Ni0.5Co0.5Ta2O6 (P4_2/mnm, No. 136), substitutionally disordered alloy; r2SCAN+U; enthalpy of formation -2.8 eV atom⁻¹
Sr2IrAl (R3m); r2SCAN+rVV10; enthalpy of formation -0.5 eV atom⁻¹
wurtzite-stannite Cu2HgGeS4; r2SCAN meta-GGA; enthalpy of formation -0.4 eV atom⁻¹
Ba2IrCu (R3m); r2SCAN+rVV10; enthalpy of formation -0.1 eV atom⁻¹
orthorhombic strontium hafnate (Pnma, No. 62); r2SCAN meta-GGA; enthalpy of formation -3.7 eV atom⁻¹; vs lab value: formation enthalpy -1784 kJ/mol, or -3.697 eV/atom (298 K, Kubaschewski's thermochemical tables)
orthorhombic MnCoP (manganese cobalt phosphide) (Pnma, No. 62); r2SCAN meta-GGA; enthalpy of formation -0.6 eV atom⁻¹
Bi4O4I3Cl (Amm2); r2SCAN+rVV10; enthalpy of formation -1.2 eV atom⁻¹
monoclinic Y2OS2 (P2_1/c, No. 14); r2SCAN meta-GGA; enthalpy of formation -3.0 eV atom⁻¹